1. Cd3BiClI2 [Pm]: PBEsol (remark: without LO-TO splitting) highest phonon wavenumber at q = 0 (without LO–TO splitting) 195 cm^-1
2. NiTa2O6 [C2/m]: PET-OMat-S (machine-learned potential) (remark: without LO-TO splitting) highest phonon wavenumber at q = 0 (without LO–TO splitting) 838 cm^-1
3. LiAg3ZrSe4 [P-43m]: SevenNet-l3i5+D3(BJ) (machine-learned potential) (remark: without LO-TO splitting) highest phonon wavenumber at q = 0 (without LO–TO splitting) 228 cm^-1
4. Ti2V3 [Fmmm]: MACE-MPA-0 (machine-learned potential) (remark: without LO-TO splitting) highest phonon wavenumber at q = 0 (without LO–TO splitting) 269 cm^-1
5. NbIr [P4/mmm], +1.6% biaxial strain in the (110) plane: PBEsol (remark: without LO-TO splitting) highest phonon wavenumber at q = 0 (without LO–TO splitting) 202 cm^-1
6. Ba2ZrTiN4 [P4mm]: PBEsol (remark: without LO-TO splitting) highest phonon wavenumber at q = 0 (without LO–TO splitting) 767 cm^-1
7. NaAgS [P6_3/mmc]: PET-OMAD-S (machine-learned potential) (remark: without LO-TO splitting) highest phonon wavenumber at q = 0 (without LO–TO splitting) 227 cm^-1
8. NaBiTi2O6 [R3], in the NaBiHf2O6 lattice: HSE06 (remark: without LO-TO splitting) highest phonon wavenumber at q = 0 (without LO–TO splitting) 810 cm^-1
9. IrPt4 [I4/m], -1% [110] uniaxial strain: MACE-MPA-0 (machine-learned potential) (remark: without LO-TO splitting) highest phonon wavenumber at q = 0 (without LO–TO splitting) 163 cm^-1
10. MgHgZn2S4 [R3m], -1.2% biaxial strain in the (0001) plane: HSE06 (remark: without LO-TO splitting) highest phonon wavenumber at q = 0 (without LO–TO splitting) 387 cm^-1
11. AuMg3Zn2 [Amm2]: PET-OMat-S (machine-learned potential) (remark: without LO-TO splitting) highest phonon wavenumber at q = 0 (without LO–TO splitting) 297 cm^-1
12. LaHBr2 [P6_3/mmc]: r²SCAN+D3(BJ) (remark: without LO-TO splitting) highest phonon wavenumber at q = 0 (without LO–TO splitting) 1011 cm^-1
13. ScAgGa [P-6m2], +0.75% [1-100] uniaxial strain: HSE06 (remark: without LO-TO splitting) highest phonon wavenumber at q = 0 (without LO–TO splitting) 211 cm^-1
14. CdHgSTe [R3m]: MACE-MPA-0 (machine-learned potential) (remark: without LO-TO splitting) highest phonon wavenumber at q = 0 (without LO–TO splitting) 256 cm^-1
15. Ca2Ag2Al [Immm]: r2SCAN (remark: without LO-TO splitting) highest phonon wavenumber at q = 0 (without LO–TO splitting) 256 cm^-1
16. YAgOSe [R-3m]: MACE-MPA-0 (machine-learned potential) (remark: without LO-TO splitting) highest phonon wavenumber at q = 0 (without LO–TO splitting) 446 cm^-1
17. K2CuF2Br2 [C2/m]: HISS (remark: without LO-TO splitting) highest phonon wavenumber at q = 0 (without LO–TO splitting) 545 cm^-1
18. ordered Hg0.5Cd0.5Se [Cm]: Stillinger-Weber (force field) (remark: without LO-TO splitting) highest phonon wavenumber at q = 0 (without LO–TO splitting) 247 cm^-1
19. AuCu4In [F-43m]: r2SCAN (remark: without LO-TO splitting) highest phonon wavenumber at q = 0 (without LO–TO splitting) 313 cm^-1
20. MnFe2 [Cmcm], (100)-plane biaxial strain: +1.2%: MEAM (force field) (remark: without LO-TO splitting) highest phonon wavenumber at q = 0 (without LO–TO splitting) 238 cm^-1
21. VNi6Bi [P4/mmm], (001)-plane biaxial strain: -1%: SevenNet-0 (machine-learned potential) (remark: without LO-TO splitting) highest phonon wavenumber at q = 0 (without LO–TO splitting) 261 cm^-1
22. Sc2NiZn [P4/mmm]: r2SCAN (remark: without LO-TO splitting) highest phonon wavenumber at q = 0 (without LO–TO splitting) 252 cm^-1
23. Ba2ScSnO6 [Fm-3m]: r2SCAN (remark: without LO-TO splitting) highest phonon wavenumber at q = 0 (without LO–TO splitting) 719 cm^-1
24. Co2Zn2Ge [P-3m1]: PET-OMat-S (machine-learned potential) (remark: without LO-TO splitting) highest phonon wavenumber at q = 0 (without LO–TO splitting) 275 cm^-1
25. Ba2MnZn2As2O2 [I4/mmm], (001)-plane biaxial strain: -0.5%: PET-OMat-S (machine-learned potential) (remark: without LO-TO splitting) highest phonon wavenumber at q = 0 (without LO–TO splitting) 422 cm^-1
26. La2Te2S [R-3m]: rVV10 (remark: without LO-TO splitting) highest phonon wavenumber at q = 0 (without LO–TO splitting) 199 cm^-1
27. LiIrTe2 [P-3m1]: SevenNet-l3i5 (machine-learned potential) (remark: without LO-TO splitting) highest phonon wavenumber at q = 0 (without LO–TO splitting) 259 cm^-1
28. chalcostibite CuSbS2 [Pnma], -2.4% biaxial strain in the (001) plane, other dimensions held: PBEsol (remark: without LO-TO splitting) highest phonon wavenumber at q = 0 (without LO–TO splitting) 368 cm^-1; vs experimental value: CuSbS2 (orthorhombic chalcostibite, Pnma): highest zone-centre phonon = 332 cm⁻¹ (film, Raman spectroscopy)
29. FeNi7 [Fm-3m], in the FePd7 lattice: HSE06 (remark: without LO-TO splitting) highest phonon wavenumber at q = 0 (without LO–TO splitting) 164 cm^-1
30. ordered Cs1.5Rb0.5Te [P-4m2], (001)-plane biaxial strain: -0.75%: r²SCAN+D3(BJ) (remark: without LO-TO splitting) highest phonon wavenumber at q = 0 (without LO–TO splitting) 84 cm^-1
31. MgTe [R3m], under an applied pressure of 0.5 GPa: PBEsol (remark: without LO-TO splitting) highest phonon wavenumber at q = 0 (without LO–TO splitting) 274 cm^-1
32. Ca3PdAs4 [Immm], in the Sr3PdAs4 lattice: r2SCAN (remark: without LO-TO splitting) highest phonon wavenumber at q = 0 (without LO–TO splitting) 218 cm^-1